LiI (Fm-3m), (110) surface, 4.2 Å film
functional: PET-MAD-S 1.6+D3(BJ) (machine-learned potential)
specific surface energy: 0.3 J/m2

löllingite (FeAs2)
functional: HSEsol
calculated max. energy gap near EF: 1.209 eV
calculated HOMO-LUMO energy gap ΔEHL: 1.209 eV
experimental value: band gap 0.22 eV (298 K)

L12 Pd3Ti, neutral titanium on the palladium site, 32-atom cell
functional: DFT-PBEsol
density of states N(E) averaged over approximately EF ± 0.4 eV: 0.597 states/eV per atom

SrPbBr2I2 (C2/m), sheet, 1 layer
functional: PBE+D3(BJ)
cleavage energy Ecl: 0.2 J/m2

AlSe (C2/m)
functional: rev-vdW-DF2
conduction-band effective mass: 0.42 m_e

Bi2Sb2S3Te2Se (Cm), ultrathin sheet, 1 layer
functional: PBE+D3(BJ)
conduction-band effective mass: 0.17 m_e

Al3Ga4As7 (Cm), neutral aluminum monovacancy (site 1 of 3), 42-atom cell, from the pure elements
functional: DFT-PBE
E_f: 3.6 eV

In3AlSb4 (Cm)
functional: DFT (LDA)
volume: 32 Å^3/atom

Al10MoW (P312), zinc replacing aluminum (site 2 of 5), 1 in 30
functional: DFT-PBE
density of states N(E) averaged over approximately EF ± 0.4 eV: 0.214 states/eV per atom

Sn4Cu3SrO12 (Im-3)
functional: PBE+U
calculated max. energy gap near EF: 1.244 eV
calculated HOMO-LUMO energy gap ΔEHL: 1.244 eV

Sb2Te3 (Pnma), ultrathin sheet, 1 layer
functional: HSE06@PBE
remark: doubtful
calculated E_gap: 1.2 eV
experimental value: bulk Sb2Te3 (tetradymite, R-3m): band gap 0.3 eV (298 K)

rutile SnO2 (P42/mnm), neutral Sn vacancy, 24-atom cell
functional: PBEsol+D3(BJ)
total spin moment ms of the cell: 4 Bohr magnetons
maximum spin magnetic moment on a single atom: 0.649 Bohr magnetons

CSi7 (Cm)
functional: WC
remark: doubtful: it includes the strain energy of another functional's geometry
formation energy per atom: 0.1 eV per atom

GeSb2Se4 (R3m)
functional: DFT (LDA)
remark: doubtful: the gap is so narrow that the bands may be inverted
conduction-band effective mass: 0.14 m_e

TaSiC2 (P6_3mc), indium replacing tantalum, 1 in 8
functional: DFT-PBE
density of states N(E) averaged over approximately EF ± 0.4 eV: 0.328 states/eV per atom

W2S3Te (Pmn2_1), ultrathin sheet, 1 layer
functional: optB88-vdW
remark: doubtful
electron affinity χ: 4.4 eV

GaNi3Mg2 (R-3m)
functional: vdW-DF-cx
density of states N(E) averaged over approximately EF ± 0.4 eV: 0.552 states/eV per atom

HgCdSe2 (P3m1), (11-20) face, 4.4 Å film
functional: DFT-PBE
ionization energy: 5.7 eV

Ag5In3 (P-3m1), (11-20) surface, 7.8 Å film
functional: DFT-PBE
workfunction: 4.1 eV

L12 PdFe3 (Pm-3m)
functional: vdW-DF
density of states N(E) averaged over approximately EF ± 0.2 eV: 1.066 states/eV per atom
mean magnitude of the group velocity on the Fermi surface: 2.923 10⁵ m/s
degree of spin polarisation around EF: -75.23 %
maximum spin magnetic moment on a single atom: 2.694 Bohr magnetons

Nb2TaP3 (Fdd2)
functional: DFT-PBE
bulk modulus: 194 GPa

wurtzite BP, (10-10) face, 11.0 Å film
functional: PBE+D3(BJ)
ionization energy: 5.0 eV

hübnerite (WMnO4), molybdenum replacing tungsten, 1 in 4
functional: DFT-PBEsol
lattice parameter a: 4.718 Å
b-axis length: 5.699 Å
cell parameter along the c axis: 4.972 Å
average nearest-neighbor distance at the 6-coordinate dopant site: 1.958 Å
ΔV_atom/V_atom: -0.751 %

WO2 (P2_1/c)
functional: DFT-PBE
volume: 10 Å^3/atom
experimental value: volume 11.09 Å³/atom (diffraction)

Ga2InAs3 (Imm2), (100) face, 10.2 Å film
functional: HSEsol
calculated min. direct gap: 1.578 eV

GaInAs2 (Pmn2_1), (100) face, 16.5 Å film
functional: DFT-PBEsol
specific surface energy: 0.5 J/m2

Rb2CaH4, (001) film, about 15 Å thick
functional: DFT-HSE06
calculated min. direct gap: 4.301 eV

Hf3SSe5 (P3m1), arsenic replacing selenium (site 1 of 5), 1 in 20
functional: AM05
remark: doubtful
total spin moment ms of the cell: 0.002 Bohr magnetons
maximum spin magnetic moment on a single atom: 0.000 Bohr magnetons

Zn2SiO4 (Pbam), (010) face, 4.7 Å film
functional: PBE0
electron affinity χ: 2.3 eV

Bi2In2Ni3 (C2/m), (110) face, 8.0 Å film
functional: PET-OMat-S (machine-learned potential)
specific surface energy: 0.8 J/m2

Heusler InCu2Lu, (110) face, 7.0 Å film
functional: DFT-PBE
specific surface energy: 1.2 J/m2

GeSi4C5 (Cm), neutral germanium on the carbon site (site 5 of 5), 30-atom cell, from the pure elements
functional: DFT-PBE
E_f: 4.1 eV